In experiments on unstrained Al2O3 (corundum, R-3c), the highest zone-centre phonon is 751 cm⁻¹ (ceramic, Raman backscattering). At the DFT-PBE level, Al2O3 (space group R3m) (-3% biaxial strain in the (0001) plane) (remark: without LO-TO splitting) shows a maximum zone-center phonon frequency (no LO-TO splitting) of 947 cm^-1.

According to DFT-r2SCAN, AgCuIn (space group Cm) ((001) in-plane biaxial strain of +2%) has an electronic density of states near the Fermi level (within about 0.4 eV) of 0.232 states/eV per atom, a strain energy of 2.440 meV atom⁻¹ and an average in-plane stress (σ_xx + σ_yy)/2 (tensile > 0) of 0.860 GPa.

According to DFT-PBE, a free-standing 2D crystal of HfSSe has a theoretical smallest direct gap of 1.006 eV.

At the DFT-PBE level, W7Mo (space group C2/m) shows a minimum first-shell distance around Mo of 2.754 Å and a longest Mo bond length in the first coordination shell of 2.756 Å.

According to DFT (LDA), SnCdO2 (space group Cm) has an electron effective mass of 1.25 m₀.

According to SevenNet-l3i5+D3(BJ) (machine-learned potential), LaYO3 (space group P3m1) ((10-10) in-plane biaxial strain of -1.5%) has a strain energy of 1.538 meV atom⁻¹ and an average in-plane stress (σ_xx + σ_yy)/2 (tensile > 0) of -1.143 GPa.

At the DFT-PBEsol level, Ba2LaTaO6 (space group Pmm2) shows a longest La bond length in the first coordination shell of 2.429 Å.

At the DFT-PBEsol level, ThHg2 (space group P6_3/mmc) shows a theoretical band gap of 0.00 eV.

According to PET-OMat-S (machine-learned potential), ordered CuCrP0.5As0.5 (space group P4mm) has an average volume per atom of 13.2 A^3/atom.

At the PET-OMat-S+D3(BJ) (machine-learned potential) level, Al6N5P (space group P-6m2) shows a lowest zone-centre optic mode frequency (negative when imaginary) of -472.8 cm^-1.

As measured, In0.5Ga0.5As (alloy) has a band gap of 0.8 eV (polycrystal, 100 K, direct, n = 5e16 to 2.5e18 cm-3, photoconductivity). At the DFT-r2SCAN level, CuPt-ordered In0.5Ga0.5As (remark: doubtful: the gap is so narrow that the bands may be crossed or inverted) shows a theoretical band gap of 0.13 eV.

Experiment gives FeN (F-43m) a volume of 9.99 Å³/atom (diffraction). At the MACE-MPA-0 (machine-learned potential) level, zinc blende FeN shows an average volume per atom of 9.7 A^3/atom.

According to optB88-vdW, LuScSi2O7 (space group C2) ((100) in-plane biaxial strain of +1.2%) has a hole eff. mass (directional harmonic avg.) of 3.211 m₀.

According to DFT (LDA), Fe3NiB2 (space group Fmm2) has an average volume per atom of 8.3 A^3/atom.

According to HSEsol, MnSO4 (space group Cmcm) (spins antiparallel between neighbouring (001) planes) has a total magnetic moment per atom of 0.00 μB/atom.

At the PBE+U level, Cd3V2O7 (space group Cmc2_1) shows a formation energy per atom of -1.90 eV atom⁻¹.

According to MACE-MPA-0 (machine-learned potential), Ge3Si (space group P63mc) (-0.8% biaxial strain in the (0001) plane) has a strain energy of 1.566 meV atom⁻¹ and an average in-plane stress (σ_xx + σ_yy)/2 (tensile > 0) of -1.410 GPa.

At the DFT-PBE level, α-CdSO4 shows an electron effective mass of 0.43 m₀.

In experiments on AgAl (R-3m), the volume is 17.18 Å³/atom (diffraction). According to DFT-r2SCAN, AgAl (space group P-6m2) has an average volume per atom of 16.4 A^3/atom.

At the DFT (LDA) level, SnSi4C5 (space group R3m) (+1.5% uniaxial strain along [11-20]) shows an electron effective mass of 0.36 m₀.

At the DFT (LDA) level, Au4CoIn2Sn (space group Pmm2) shows a total magnetic moment per atom of 0.22 μB/atom.

At the PET-OMAD-S+D3(BJ) (machine-learned potential) level, ordered GaTe0.5Se0.5 (space group P-6m2) ([11-20] axis strained uniaxially by +2%) shows an average volume per atom of 25.7 A^3/atom.

According to PBE+D3(BJ), TaMoS2Se2 (space group P-6m2) has a mass density of 7.168 g/cm3, an avg. NN distance r_NN of 2.500 Å, an a-axis length of 3.286 Å, a c-axis length of 12.36 Å and an avg. NN distance at the Ta site (6 neighbors) of 2.569 Å.

According to DFT (LDA), VS2 (space group Pa-3) has an electronic density of states near the Fermi level (within about 0.4 eV) of 0.947 states/eV per atom, a spin polarisation of the electronic states near the Fermi level of 52.01 % and a maximum local spin moment of 1.294 μ_B.

At the PET-OMat-S (machine-learned potential) level, Al4HfZrC5 (space group R3m) shows an average volume per atom of 12.0 A^3/atom.

According to DFT (LDA), SrPd5 (space group P6/mmm) has an electronic density of states near the Fermi level (within about 0.2 eV) of 0.861 states/eV per atom.

According to PET-OMAD-S (machine-learned potential), Ta2MoCd (space group Fm-3m) has an elastic constant C11 of 185.2 GPa, an elastic constant C12 of 199.6 GPa and an elastic constant C44 of 39.88 GPa.

At the RPBE level, ScTaInC (space group P-6m2) (P-6m2 ordered phase, 0% dissimilar pairs) shows a theoretical band gap of 0.00 eV.

According to DFT-PBEsol, AgCu5Sn2 (space group Pm) ((010) in-plane biaxial strain of +1%) (remark: doubtful) has an electronic density of states near the Fermi level (within about 0.2 eV) of 0.281 states/eV per atom.

According to r2SCAN+rVV10, MgCuO2 (space group Amm2) (remark: doubtful: it includes the strain energy of another functional's geometry) has a formation energy per atom of -1.80 eV atom⁻¹.

At the DFT-PBEsol level, wolframite-type NiWO4 ([001] axis strained uniaxially by -1.5%) shows a longest W bond length in the first coordination shell of 2.107 Å and an average transverse strain of 0.491 %.

At the revPBE level, ordered Mg0.75Cd0.125Zn0.125O (space group P4/mmm) ((001) in-plane biaxial strain of +1.5%) shows a theoretical smallest direct gap of 2.844 eV.